| crystal | symmetry | theory | remark | highest optical phonon frequency at Γ [1/cm] | experiment |
|---|---|---|---|---|---|
| Nb3Mo3IrAl | R3 | DFT-PBEsol | without LO-TO splitting | 325 | - |
| Lu2C3N6 | C2/m | DFT-PBEsol | without LO-TO splitting | 2089 | Lu2C3N6 (R-3c): highest zone-centre phonon 2080 cm⁻¹ (infrared) |